Calculated properties

With PBE, we obtain for Cr2F5 (C2/c, monoclinic) (antiferromagnetic order between adjacent (110) planes) a max. atomic spin moment m_s of 3.405 Bohr magnetons and a ΔE vs. ferromagnetic start of -12.48 meV per Cr atom. Experiment gives Cr2F5 (C2/c) an ordered moment of 2.66 μB (for Cr, 2 K, neutron powder diffraction).
With PBE+U, we obtain for RbMnPdF5 (Imma) a max. atomic spin moment m_s of 4.640 Bohr magnetons.
Calculations on CuCrO2 (C2/m) (+0.5% biaxial strain in the (001) plane) with PBEsol yield a max. atomic spin moment m_s of 2.675 Bohr magnetons, an E_strain of 0.205 meV/atom and an average in-plane stress (σ_xx + σ_yy)/2 (tensile > 0) of 0.955 GPa. In experiments on unstrained CuCrO2 (R-3m), the ordered moment is 2.8 μB (single crystal, for Cr, 5 K, neutron diffraction).
With PBE+U, we obtain for Rb2LiNiF6 (Fm-3m, cubic) a max. atomic spin moment m_s of 2.320 Bohr magnetons.
With PBEsol, we obtain for BiFeTa2O8 (Cm) a max. atomic spin moment m_s of 3.972 Bohr magnetons.
With r2SCAN, we obtain for Y3FeO6 (Cmc21) a max. atomic spin moment m_s of 3.950 Bohr magnetons.
Calculations on CrMnTe2 (P4/mmm, tetragonal) with HSE06 yield a max. atomic spin moment m_s of 4.520 Bohr magnetons.
Calculations on LaBiFe2O6 (R32, rhombohedral) (antiferromagnetic order between adjacent (0001) planes) with LAK yield a max. atomic spin moment m_s of 4.022 Bohr magnetons.